At the GGA-PBEsol level, Mo4Co2C [Fd-3m] shows an atomic volume of 12.4 Å3/atom.
According to r²SCAN, MnNi5 [C2/m] has an atomic volume of 11.0 Å3/atom.
At the HSE06 level, CoTeO4 [P21/c] shows an atomic volume of 11.1 Å3/atom.
At the r²SCAN level, PbMgO3 [R3c] shows an atomic volume of 12.1 Å3/atom.
At the r²SCAN level, YNiH3 [Cmcm] shows an atomic volume of 9.3 Å3/atom.
According to r²SCAN, Ti2Ga [P63/mmc] has an atomic volume of 16.1 Å3/atom. In the lab, it shows a volume of 16.15 Å³/atom (diffraction).
According to r2SCAN+U, Li2Mn3O7 [P-1] has an atomic volume of 9.9 Å3/atom.
According to r2SCAN+rVV10, Ag2InAlTe4 [I-4] has an atomic volume of 31.8 Å3/atom.